B2 TiNi, (1 1 0) facet, ISPIN = 1 by r2SCAN meta-GGA → surface energy per unit area 1.78 J m⁻²
C15 NbBe2 by DFT (PBE) → compression modulus 156 GPa
Ca2BeF6 (C2/c) by DFT (PBE) → calculated energy band gap 7.43 eV
AlPS4 (P-42c) by r2SCAN meta-GGA → r2SCAN electronic dielectric constant 4.14
EuPb (P4/mmm) by r²SCAN+rVV10 → highest magnetic moment on any atom 6.96 μ_B, μ0M 0.00 T, magnitude of the spin polarization at the Fermi level 0.0 %, lowest energy among non-FM spin configurations, referenced to FM -41 meV per magnetic atom
ordered BaMg0.5Hg0.5O2 (P4/mmm) by r²SCAN+rVV10 → mass density 6.49 g/cc, energy above the lowest-energy combination of other phases 45 meV/atom, cohesive energy Ec 4.62 eV atom⁻¹
KSnI3 (P4/mbm) by HSE06 hybrid DFT → calculated min. direct gap 0.83 eV
LiAgH2 (P42/mcm) by r²SCAN+rVV10 → atomic volume 12.0 A^3/atom
Fe3C-type Pd3Si by DFT (PBE) → mass density 9.71 g/cc, energy above the lowest-energy combination of other phases -48 meV/atom, cohesive energy Ec 4.53 eV atom⁻¹, N(EF) 0.22 per eV per atom [expt.: density = 10.118 g/cm³ (X-ray)]
SrCdBiH (P3m1) by HSE06 hybrid DFT → calculated energy band gap 1.01 eV
KCeZn4Ge4 (Cmmm) by DFT (PBE) → net spin moment 0.00 μ_B/atom
RbPt2Ge2 (I4/mmm) by r2SCAN meta-GGA → mass density 8.62 g/cc, cohesive energy Ec 4.45 eV atom⁻¹, N(EF) 0.57 per eV per atom
LiNi3C (Pm-3m), double counting: fixed, kelvin: 600 by PBEsol+DMFT at 600 K with a fixed double counting → minimum of the magnetic-ion character at the VBM and at the CBM (DMFT, 0 if gapless or if the gap is set by a wide band) 0.0 %
KCuThTe3 (Cmcm) by r²SCAN+rVV10 → ΔHf -1.15 eV atom⁻¹
Sr2Sn (Pnma) by HSE06 hybrid DFT → atomic volume 38.4 A^3/atom [expt.: volume = 37.95 Å³/atom (diffraction)]
Zr2BBr2 (P-3m1) by DFT (PBE) → ΔHf -1.19 eV atom⁻¹